DFT results

At the DFT-HSE06 level, N2Se2Sr5 in C2/m, no. 12 (under 4 GPa) shows a volume per atom of 24.5 Å³ per atom.
According to PET-OMat-S (machine-learned potential), MnP-type PdSn has a volume per atom of 19.9 Å³ per atom. In the lab, it shows a volume of 18.74 Å³/atom (diffraction).
According to DFT-PBEsol, inverse Heusler CoFe2Ge (-2% isotropic strain within the (110) plane) has a volume per atom of 10.9 Å³ per atom.
According to DFT-PBEsol, In2NZr6 in P4/mmm, no. 123 (ε_[110] = +0.5%, uniaxial) has a volume per atom of 19.5 Å³ per atom.
According to DFT-r2SCAN, La2AsPO8 in I-4 (+1% uniaxial strain along [100]) has a volume per atom of 12.9 Å³ per atom.
According to DFT-r2SCAN, PdPt3Se8 in R-3, no. 148 (+0.8% isotropic strain within the (0001) plane) has a volume per atom of 19.9 Å³ per atom.
At the DFT-r2SCAN level, Al3Ca3NbO14Sn2 in P321, no. 150 shows a volume per atom of 12.8 Å³ per atom.
According to DFT-PBEsol, AgSbZr in Pnma, no. 62 has a volume per atom of 20.6 Å³ per atom.